## Cs2HgCl4 (Pnma)
DFT (r2SCAN) results
calculated Eg^dir: 3.44 eV

## zinc aluminate spinel (Fd-3m)
revTPSS results
remark: without LO-TO splitting
maximum zone-center phonon frequency (no LO-TO splitting): 755 1/cm
experimental value: highest zone-centre phonon = 758 cm⁻¹ (single crystal, Raman)

## alpha-iron sesquioxide (R-3c)
PBE+D3 results
calculated band gap: 0.52 eV
experimental value: band gap = 2.2 eV (hematite, direct)

## β-ruthenium tetraphosphide
MS2 results
mean atomic volume: 15.5 A^3/atom
experimental value: volume = 15.44 Å³/atom (diffraction)

## Bi2Mo2O9 (P21/c), on the r2SCAN+D4 structure
DFT (r2SCAN) results
electronic part of the relative permittivity (εel): 4.96

## orthoferrite samarium ferrite (Pnma), on the r2SCAN+U structure
B3LYP results
remark: 4f levels left out
calculated band gap: 3.53 eV
experimental value: optical gap = 2.06 eV

## tetragonal Nb₅Ge₃
hybrid DFT (HSE06) results
cell parameter a: 10.167 Å
c-axis lattice parameter: 5.094 Å
experimental value: a = 10.146, c = 5.136 Å (W5Si3 type)

## AlSb (F-43m)
HSEsol results
ΔHf: -0.26 eV atom⁻¹
experimental value: formation enthalpy = -50.4 kJ/mol, or -0.261 eV per atom

## chalcopyrite AGS (I-42d)
DFT-PBEsol results
ΔHf: -0.52 eV atom⁻¹
experimental value: formation enthalpy = -302.8 kJ/mol, or -0.7846 eV/atom (298 K, EMF)

## rock-salt rubidium fluoride (Fm-3m)
BEEF-vdW results
c33: 43.5 GPa
c44: 9.8 GPa
c66: 9.8 GPa
experimental value: C44 = 9.1 GPa (rock salt, single crystal)

## spinel zinc iron oxide (Fd-3m), on the r2SCAN+U structure
G0W0@r2SCAN+U with spin-orbit coupling results
calculated band gap: 3.13 eV
experimental value: optical gap = 1.9 eV (spinel, bulk)

## Ag6Mo10O33 (P-1)
HSE06+D3 results
electronic part of the relative permittivity (εel): 4.30

## tetragonal BiOBr (P4/nmm), on the r2SCAN+rVV10 structure
G0W0@HSE06 results
calculated Eg^dir: 4.14 eV
experimental value: smallest direct gap = 3.0 eV (293 K, optical absorption)

## spinel ferrous chromite
DFT (r2SCAN) results
mean atomic volume: 10.4 A^3/atom
experimental value: volume = 10.50 Å³/atom (diffraction)

## CeRu4Sb12 (Im-3)
RPBE results
remark: in its own antiferromagnetic order
magnetization M: 0.00 Bohr magnetons per atom

## L10 iron platinum (P4/mmm)
optB88-vdW results
magnetization M: 1.62 Bohr magnetons per atom
experimental value: net moment = 1.7 μB/atom